Computed values

LDA run on InGaSb₂(11-20) surface (P3m1, No. 156), 6.6 Å film finished: surface energy σ = 0.52 J m⁻²
PBEsol run on MgZn2O3 (P3m1), neutral Zn-on-Mg antisite (site 1 of 2), 36-atom cell finished: computed maximum gap around the Fermi energy = 1.127 eV, computed HOMO-LUMO energy gap ΔE_HL = 1.127 eV; vs experiment: MgZn2O3 (alloy, P63mc): band gap 3.99 eV (film, optical transmission)
PBEsol run on Ta2AsP (Imm2) finished: lattice constant a = 3.350 Å, b = 3.391 Å, unit-cell parameter c = 11.45 Å
PBEsol run on Sn₂GeSi₅ (Cmm2, No. 35), As_Si (site 3 of 3), 1 in 20 finished: lattice constant a = 8.064 Å, b = 8.178 Å, unit-cell parameter c = 5.750 Å, mean dopant-site bond length (CN = 4) = 2.564 Å, atomic volume change ΔΩ/Ω_0 = 0.487 %
PBEsol run on SnPb₄S₂Te₃ (C2/m, No. 12), neutral S_Te (site 1 of 2), 30-atom cell, from the pure elements finished: energy of formation = -0.24 eV
r2SCAN+rVV10 run on γ-indium monoselenide, neutral In_Se (site 2 of 2), 28-atom cell, In-rich (remark: doubtful: it includes the strain energy of another functional's geometry) finished: energy of formation = 1.88 eV
PET-OMat-S (machine-learned potential) run on WMo₂TaCN₃ (P3m1, No. 156) finished: Hill shear modulus = 210.8 GPa, VRH-averaged elastic modulus E = 523.8 GPa, elastic stiffness c11 = 592.4 GPa, elastic stiffness c12 = 212.3 GPa, elastic stiffness c13 = 183.1 GPa, elastic stiffness c33 = 712.5 GPa
r²SCAN run on NbTa₂N₃(010) surface (Imm2, No. 44), 4.5 Å film finished: work function Φ = 4.29 eV